Calculated properties

compound & space group & system & method & result & measured \\
\hline
ordered Hf$_{0.5}$Ti$_{0.5}$O$_{2}$ & #141 & - & r2SCAN & energy of formation -3.46 eV per atom & HfTiO4 (orthorhombic alpha-PbO2 type, disordered, Pbcn): formation enthalpy -2034 kJ/mol (powder, 298 K, oxide-melt solution calorimetry with tabulated oxide enthalpies) \\
PbSn2O6 & P21/c & (011) surface & r2SCAN & surface energy 1.20 J/m² & - \\